Simulation summary

PBE predicts that ferroelectric LiNbO3 (space group R3c) has a mean clamped-ion dielectric constant of 5.270, a directionally averaged long-wavelength refractive index of 2.296 and a birefringence (ne − no) of -0.063. In the lab, LiNbO3 (R3c) shows an electronic permittivity of 4.5 (single crystal, at 1060 nm, square of refractive index at 1.06 um), a refractive index of 2.286 (trigonal, at 633 nm) and a size of the birefringence of 0.09 (single crystal, at 589 nm). r2SCAN+D3(BJ) predicts that Al4TeSeS2 (space group P3m1) ((0001) biaxial strain, ε∥ = +1.5%, ε⊥ = 0) has an elastic strain energy of 4.267 meV/atom and a direction-averaged in-plane stress σip (positive for tension) of 1.835 GPa. PBE predicts that Cu2H2OS (space group Pm) (+0.8% (001) biaxial strain) has an elastic strain energy of 0.198 meV/atom and a direction-averaged in-plane stress σip (positive for tension) of 0.417 GPa. SCAN predicts that magnesium germanium nitride (space group P3m1) (remark: doubtful: the gap is so narrow that the bands may be inverted) has an electron effective mass of 0.11 m_e. SevenNet-0+D3(BJ) (machine-learned potential) gives AgYOS (space group Pmm2) a volume of 18.6 Å3/atom. PBEsol gives Mn3Pt (space group Pm-3m) (remark: not the ground state) a DOS near EF (about ±0.2 eV) of 1.206 states/eV per atom, a mean magnitude of the group velocity on the Fermi surface of 3.544 10⁵ m/s, a DOS spin polarization near EF of 15.23 % and a maximum site-projected spin moment of 0.517 Bohr magnetons. In experiments on Mn3Pt (Pm-3m), the ordered moment is 3 μB (for Mn, 77 K, neutron powder diffraction). SevenNet-l3i5 (machine-learned potential) gives Hf2CN (space group P4/mmm) an elastic constant C44 of 136.3 GPa. LDA predicts that domeykite (tricopper arsenide) (-1.5% uniaxial deformation along [001]) has a crystallographic density Dx of 8.480 g/cm^3, a mean NN distance of 2.373 Å, a d_min(As–first shell) of 2.370 Å, a maximum first-shell As–neighbour separation r_max of 2.546 Å and an average transverse strain of 0.575 %. In experiments on unstrained Cu3As (cubic, I-43d), the density is 8 g/cm³. LDA gives wurtzite GaAs (space group P63mc) (-1.5% uniaxial strain along [11-20]) a volume of 22.1 Å3/atom. Experimentally, unstrained GaAs (F-43m) has a volume of 22.59 Å³/atom (diffraction). optB88-vdW gives InBi (space group P4/nmm) (remark: doubtful) a DOS near EF (about ±0.2 eV) of 0.312 states/eV per atom. r2SCAN+rVV10 gives SnMgO2 (space group P4mm) a computed band gap Eg of 1.75 eV. PBE gives ordered Sc0.5Ga0.5N (space group R-3m) a harmonic mean of the directional hole effective masses of 0.638 m_e, a GH of 90.48 GPa, an isotropic Young's modulus in the Voigt–Reuss–Hill (VRH) scheme of 236.0 GPa, an elastic constant C11 of 396.2 GPa and an elastic constant C12 of 127.2 GPa. PBEsol predicts that Chevrel-phase Mo6PbS8 has a volume of 18.2 Å3/atom. In experiments on it, the volume is 18.63 Å³/atom (diffraction). GW (G0W0@PBE) predicts that Ga3PAs2 (space group Imm2) has a computed band gap Eg of 1.74 eV. PBE+D3(BJ) gives NbMoSSe3 (space group P3m1) a formation energy of -0.82 eV atom⁻¹. PBE0 gives ordered Cd0.5Zn0.5Se (space group P3m1) (with the lattice vectors of CdZnS2) a computed band gap Eg of 2.82 eV. Experimentally, unstrained Cd0.5Zn0.5Se (alloy, F-43m) has a band gap of 2.1 eV (experimental value quoted from Adachi's 2009 compilation). LDA predicts that La (space group Im-3m) has a DOS near EF (about ±0.2 eV) of 2.575 states/eV per atom, a mean magnitude of the group velocity on the Fermi surface of 3.419 10⁵ m/s and a structural energy difference ΔE relative to the hcp phase of 81.41 meV/atom. PBE+D3 gives Cu2In2S3Se (space group C2) (-1.5% (001) biaxial strain) (remark: doubtful: the gap is so narrow that the bands may be crossed or inverted) a computed band gap Eg of 0.04 eV. When CuInS1.5Se0.5 (alloy, I-42d) is measured, the band gap is 1.3 eV (film, spray pyrolysis). PBEsol predicts that PbB2GeO6 (space group R-3) (-1.5% (0001) biaxial strain) has a computed minimum vertical band gap of 4.388 eV. PBE+U gives Cs2LiVO4 (space group Cmc21) (-2% biaxial strain in the (001) plane) a computed minimum vertical band gap of 4.277 eV. PBE gives BaAl2TiO6 (space group P21/m) (remark: doubtful: it includes the strain energy of another functional's geometry) a formation energy of -2.71 eV atom⁻¹. PET-OMat-S (machine-learned potential) gives PdAs (space group Cmc21) a formation energy of -0.31 eV atom⁻¹. LDA gives TiV3O8 (space group P2/m) a DOS near EF (about ±0.4 eV) of 0.495 states/eV per atom, a DOS spin polarization near EF of 77.51 % and a maximum site-projected spin moment of 1.305 Bohr magnetons. MACE-MPA-0+D3(BJ) (machine-learned potential) gives ordered Ga0.5Al0.5N (space group Cm) (+1% uniaxial deformation along [010]) an elastic strain energy of 0.985 meV/atom and a uniaxial normal stress (compression negative) of 2.815 GPa.